{"formula": "IrZnBr6", "sg": "R-3", "xc": "r2SCAN", "energy of formation [eV/atom]": -0.60}
{"formula": "CdZn3Te4", "sg": "P-4m2", "xc": "HSE06", "remark": "doubtful: it includes the strain energy of another functional's geometry", "energy of formation [eV/atom]": -0.59}
{"formula": "TiSnPt2S8", "sg": "C2/m", "xc": "r2SCAN", "lattice constant a [Å]": 11.85, "lattice constant b [Å]": 7.137, "lattice constant c [Å]": 7.172, "density [g/cm³]": 5.341, "mean distance to the nearest neighbour [Å]": 2.417, "β of the conventional cell [°]": 123.5}
{"formula": "ScLaCd6", "sg": "P4/mmm", "case": "+1.6% (001) biaxial strain", "xc": "HSE06", "density of states within about 0.2 eV of the Fermi level [states/eV per atom]": 0.312}
{"formula": "CdNi4Y", "sg": "F-43m", "case": "-0.5% (001) biaxial strain", "xc": "r2SCAN", "volume [Å³/atom]": 14.0}
{"formula": "WMoZr10", "sg": "P-1", "xc": "PBEsol", "volume [Å³/atom]": 20.9}
{"formula": "Mn2Cd2SSe3", "sg": "P1", "case": "uniaxially strained by +2.4% along [001]", "xc": "TPSS", "hole mass (harmonic mean over directions) [m_e]": 0.634, "largest spin moment on one atom [μB]": 4.311}
{"formula": "In6PSb5", "sg": "Pmmm", "xc": "WC", "remark": "doubtful: it includes the strain energy of another functional's geometry", "energy of formation [eV/atom]": 0.12}
{"formula": "CrTa11", "sg": "Cmmm", "case": "+0.8% (100) biaxial strain", "xc": "r2SCAN", "density of states within about 0.4 eV of the Fermi level [states/eV per atom]": 1.200, "energy relative to the unstrained cell [meV/atom]": 1.577, "mean in-plane stress, positive in tension [GPa]": 1.818}
{"formula": "Ti2Sn", "sg": "P63/mmc", "case": "+2.4% biaxial strain in the (10-10) plane, other dimensions held", "xc": "PET-OMat-S (machine-learned potential)", "energy relative to the unstrained cell [meV/atom]": 15.62, "mean in-plane stress, positive in tension [GPa]": 5.337}
{"formula": "AgCO3", "sg": "R-3c", "case": "+3% biaxial strain in the (0001) plane", "xc": "OFR2", "volume [Å³/atom]": 11.4}
{"formula": "B4NP2As", "sg": "Pmm2", "case": "at 3 GPa", "xc": "vdW-DF3-opt2", "volume [Å³/atom]": 13.4}
{"formula": "C3H3IO2", "sg": "Cmce", "case": "at 1.5 GPa", "xc": "HSE06+D3(BJ)", "theoretical smallest direct gap [eV]": 3.450}
{"formula": "Sn4Ag3Ni5Zr4", "sg": "P-43m", "xc": "LDA", "density of states within about 0.4 eV of the Fermi level [states/eV per atom]": 0.390}
{"formula": "Pb3Cl4Br2", "sg": "P-3m1", "xc": "r2SCAN", "bulk modulus [GPa]": 36}
{"formula": "cubic Hf3N4", "sg": "I-43d", "case": "+2.4% uniaxial strain along [111], other dimensions held", "xc": "GLLB-SC", "hole mass (harmonic mean over directions) [m_e]": 0.605}
{"formula": "Ga2AlN2P", "sg": "P63mc", "xc": "r2SCAN+rVV10", "energy of formation [eV/atom]": -0.54}
{"formula": "RuCuAl4", "sg": "C2/m", "case": "-1.5% uniaxial strain along [100]", "xc": "r2SCAN", "density of states within about 0.2 eV of the Fermi level [states/eV per atom]": 0.194, "energy relative to the unstrained cell [meV/atom]": 2.359, "uniaxial stress, positive in tension [GPa]": -3.429}
{"formula": "Ti4HgMg3N8", "sg": "P1", "xc": "PBEsol", "hole mass (harmonic mean over directions) [m_e]": 0.750}
{"formula": "Zn2Al3", "sg": "P-3m1", "xc": "r2SCAN", "density of states within about 0.2 eV of the Fermi level [states/eV per atom]": 0.359}
{"formula": "PtNi2IrSc2", "sg": "C2/m", "xc": "optB88-vdW", "density of states within about 0.4 eV of the Fermi level [states/eV per atom]": 0.880}
{"formula": "Sn3TiS7Te", "sg": "P3m1", "case": "uniaxially strained by -1.2% along [11-20]", "xc": "rev-vdW-DF2", "volume [Å³/atom]": 23.0}
{"formula": "CuPt4U", "sg": "F-43m", "xc": "PBEsol", "remark": "doubtful: the cells may be in different spin or electronic states, so their differences needn't come from the stated change", "energy of formation [eV/atom]": -0.42}
{"formula": "C7BrF4N", "sg": "Pna21", "case": "1 GPa", "measured": "C7BrF4N (Pna21) at ambient pressure: volume = 14.34 Å³/atom (180 K, diffraction)", "xc": "PET-OMAD-S+D3(BJ) (machine-learned potential)", "volume [Å³/atom]": 12.8}
{"formula": "ScBi3Ru2O9", "sg": "C2/m", "xc": "r2SCAN", "volume [Å³/atom]": 13.1}
{"formula": "CdNbI4", "sg": "C2/m", "case": "constrained to the VCdI4 lattice", "xc": "TASK", "remark": "doubtful: a missing or small moment may come from starting with too little spin, or none", "density of states within about 0.2 eV of the Fermi level [states/eV per atom]": 1.023}
{"formula": "MgHfTiO5", "sg": "Cmc21", "case": "+2.4% biaxial strain in the (001) plane, other dimensions held", "xc": "r2SCAN", "remark": "doubtful", "mean electron mass [m_e]": 3.15}
{"formula": "M-Nb2O5", "measured": "Nb2O5 (U3O8 type): band gap = 3.3 eV", "xc": "PBEsol", "theoretical band gap [eV]": 1.44}
{"formula": "CHN5O3", "sg": "Cc", "xc": "LDA", "energy of formation [eV/atom]": -0.29}
{"formula": "Ga2ZnNi9", "sg": "P4/mmm", "xc": "PET-OMat-S (machine-learned potential)", "volume [Å³/atom]": 11.4}
{"formula": "CoPdNi2Si4", "sg": "Pm", "case": "+3% biaxial strain in the (001) plane, other dimensions held", "xc": "PBEsol", "theoretical band gap [eV]": 0.00}
{"formula": "IrMn5", "sg": "Cmmm", "xc": "PBEsol", "transverse speed of sound in a polycrystal [km/s]": 3.521, "elastic Debye temperature [K]": 513.8}